formula  symmetry  case  functional  result  experiment
V₂O₅  C2/m  -  HSE  calculated band gap E_g 3.5 eV  V2O5 (Pmmn): band gap = 2.2 eV
ScGe  Pnma  spin-orbit: if heavy  r²SCAN  electron-phonon resistivity at 300 K along the direction of highest conductivity 10.37 μΩ cm; resistivity anisotropy ρ_max/ρ_min 5.91; r2SCAN Ziman electron-phonon resistivity at 77 K, SOC-corrected where applicable 2.55 μΩ cm; phonon-limited TCR at 300 K (r2SCAN, including any SOC correction) 0.378 % per K; Drude relaxation time at 300 K (r2SCAN, with any spin-orbit correction) 16.3 fs; plasma energy ħω_p calculated with r2SCAN, including any SOC shift 3.74 eV  -
BePt₄S₅  P4₂/m  -  r²SCAN  ΔE_f -0.6 eV/atom  -
CuAlTe₂  P-4m2  -  HSE  calculated E_g (direct) 1.64 eV; calculated band gap including spin-orbit coupling 1.42 eV  CuAlTe2 (I-42d): band gap = 2.06 eV, band gap = 2.06 eV
V₃N  C222₁  (021) face  r²SCAN  work function 3.8 eV  -
RaLa₂ZnTe₅  I4/mcm  temperature: 900, bands: hse06, carriers: electrons, doping: 19  perturbation theory (r2SCAN)  AMSET input high-frequency relative permittivity 8.8  -
D019 Fe₃Sn  P6₃/mmc  (11-20) face  r²SCAN  work function 4.2 eV  -
BiPo₂Te₃  Cmcm  -  r2SCAN+rVV10  cell volume per atom 34 Å^3/atom  -